At the r2SCAN meta-GGA level, pyrite-type lead(IV) oxide (ε_[001] = +3%, uniaxial) shows a strain energy Es of 4.856 meV atom⁻¹ and a uniaxial stress (+ tensile, − compressive) of 4.212 GPa.
At the rSCAN level, cubic RhSi₂ (#225) shows an average DOS within approximately ±0.2 eV of the Fermi level of 0.327 states/eV per atom and a mean Fermi velocity ⟨vF⟩ of 8.598 10⁵ m/s.
According to r²SCAN+D3(BJ), hexagonal TiMoS₄ (#187) ((0001) biaxial strain, ε∥ = +2%, ε⊥ = 0) has an average DOS within approximately ±0.2 eV of the Fermi level of 0.339 states/eV per atom, a strain energy Es of 10.80 meV atom⁻¹ and a half-trace of the in-plane stress tensor (compression negative) of 4.771 GPa.
According to MN12-SX, monoclinic Cd₂GeSe₄ (#5) has a calculated band gap of 1.72 eV.
At the HSE06 hybrid DFT level, tetragonal MnPd₈ (#139) (-0.5% isotropic strain within the (110) plane) shows a total magnetic moment per atom of 0.81 μB per atom.
According to WC, cubic boron nitride (#216) has a calculated smallest valence-to-conduction band gap at the same k-point of 8.777 eV. Measurements on BN (hexagonal (layered), P63/mmc) find a smallest direct gap of 6.42 eV (film, 300 K, photocurrent excitation spectroscopy).
According to AM05, tetragonal ordered TiIn₀.₅Al₀.₅ (#123) has an E_form of -0.32 eV per atom.
At the r²SCAN+D3(BJ) level, monoclinic C₆N₆O₃ (#4) shows a cell volume per atom of 12.9 Å³/atom.
At the PET-OMat-S (machine-learned potential) level, tetragonal Ir₂TiCuAl₂ (#99) shows a G_VRH of 77.52 GPa, a Young's modulus (Voigt–Reuss–Hill average) of 200.5 GPa, a C11 of 255.5 GPa, a C12 of 110.8 GPa, a C13 of 133.7 GPa and a C33 of 193.7 GPa.
According to DFT (PBEsol), Cs2Na2ZrSe4 (C222) has an E_form of -1.23 eV per atom.
At the DFT (PBEsol) level, tetragonal Ba₂YFe₃O₈ (#123) (-2.25% isotropic strain within the (100) plane) shows a total magnetic moment per atom of 0.74 μB per atom.
According to rev-vdW-DF2, CuAlTe2 (Pm) has a direction-averaged hole mass mh (harmonic mean) of 0.299 m0, a G_VRH of 9.93 GPa, a Young's modulus (Voigt–Reuss–Hill average) of 26.16 GPa and a polycrystalline Poisson's ratio ν (Hill average) of 0.317.
At the HSE06 hybrid DFT level, trigonal VMo₂TaSe₈ (#156) shows a highest spin moment of any atom of 1.332 μ_B.
At the r2SCAN meta-GGA level, orthorhombic ordered ZrTa₀.₅Nb₀.₅Ge (#71) (-2.4% isotropic strain within the (001) plane) shows an a-axis lattice constant of 3.754 Å, a lattice constant b of 3.799 Å, a lattice parameter c of 15.12 Å, a density of 9.264 g/cm3, a mean NN distance of 2.727 Å and a minimum first-shell distance around Zr of 2.756 Å.
At the DFT (PBEsol) level, monoclinic Nb₃WCo₂Si₄ (#5) shows a bulk modulus K of 235 GPa.
At the DFT (PBEsol) level, W2GePt3 (Cm) shows a cell volume per atom of 15.0 Å³/atom.
At the HSE06 hybrid DFT level, cubic Ca₂UCdO₆ (#225) shows a calculated smallest valence-to-conduction band gap at the same k-point of 3.643 eV.
According to r²SCAN+rVV10, Fe5Ni6Sn (C2/m) has a calculated band gap of 0.00 eV.
According to DFT (PBEsol), monoclinic In₂GaSb₃ (#12) has a cell volume per atom of 25.8 Å³/atom.
According to SCAN+rVV10, SnGe4SiN8 (I-4) has a cell volume per atom of 11.5 Å³/atom.
According to MS-B86bl, Mn3CoRuGe3 (P6322) (remark: doubtful: it includes the strain energy of another functional's geometry) has an E_form of -0.19 eV per atom.
At the r2SCAN meta-GGA level, Zr2Si (P63/mmc) shows an average DOS within approximately ±0.2 eV of the Fermi level of 0.316 states/eV per atom and an energy per atom referenced to the I4/mcm structure of 198.8 meV atom⁻¹.
According to r²SCAN+rVV10, In4PbGe3Te4 (Pm) has a cell volume per atom of 32.7 Å³/atom.
At the DFT (PBEsol) level, tetragonal Sc₄Au₃Cu (#123) ((001) biaxial strain, ε∥ = +1.5%, ε⊥ = 0) shows a calculated band gap of 0.00 eV.